Simulation summary

- Hg4SSe3 (#160): MACE-MPA-0 (machine-learned potential) (remark: without LO-TO splitting) highest optical phonon frequency at Γ 225 cm⁻¹
- WTaC2 (Pmm2): GGA-PBEsol (remark: without LO-TO splitting) highest optical phonon frequency at Γ 652 cm⁻¹
- RuB (ruthenium monoboride) (#194): HSEsol (remark: without LO-TO splitting) highest optical phonon frequency at Γ 599 cm⁻¹
- AlBr2 (#12), fixed GaBr2 cell: HSE06+D3 (remark: without LO-TO splitting) highest optical phonon frequency at Γ 487 cm⁻¹
- Ga7P2Sb5 (R3m): PET-MAD-S 1.6+D3(BJ) (machine-learned potential) (remark: without LO-TO splitting) highest optical phonon frequency at Γ 359 cm⁻¹
- GeSiS2Se2 (C2): GGA-PBEsol (remark: without LO-TO splitting) highest optical phonon frequency at Γ 513 cm⁻¹
- KNa2TlBrCl3 (#6), (001) plane strained biaxially by +3%, remaining dimensions unchanged: CAM-B3LYP (remark: without LO-TO splitting) highest optical phonon frequency at Γ 152 cm⁻¹
- MgScPtAu (F-43m), on the lattice of MgScPtCu: HISS (remark: without LO-TO splitting) highest optical phonon frequency at Γ 301 cm⁻¹
- In3GaS3Se3 (#146), (0001) plane strained biaxially by -3%, remaining dimensions unchanged: r²SCAN (remark: without LO-TO splitting) highest optical phonon frequency at Γ 322 cm⁻¹
- CdZrIrNi (#216): SevenNet-l3i5 (machine-learned potential) (remark: without LO-TO splitting) highest optical phonon frequency at Γ 138 cm⁻¹
- Rb4AuI3 (#65), at p = 2 GPa: GGA-PBEsol (remark: without LO-TO splitting) highest optical phonon frequency at Γ 113 cm⁻¹
- Ti6Si2C (#189): MACE-MPA-0 (machine-learned potential) (remark: without LO-TO splitting) highest optical phonon frequency at Γ 320 cm⁻¹
- Hf5Ag (P4/mmm): MACE-MPA-0 (machine-learned potential) (remark: without LO-TO splitting) highest optical phonon frequency at Γ 127 cm⁻¹
- MgCdZn4O6 (Pmm2): GGA-PBEsol (remark: without LO-TO splitting) highest optical phonon frequency at Γ 589 cm⁻¹
- Al4C2SSe (#82): GGA-PBEsol (remark: without LO-TO splitting) highest optical phonon frequency at Γ 755 cm⁻¹
- SO2 (sulfur(IV) oxide) (#1), at p = 1 GPa: rVV10 (remark: without LO-TO splitting) highest optical phonon frequency at Γ 1211 cm⁻¹ [measured: SO2 (Aea2) at ambient pressure: highest zone-centre phonon 1322 cm⁻¹ (infrared absorption)]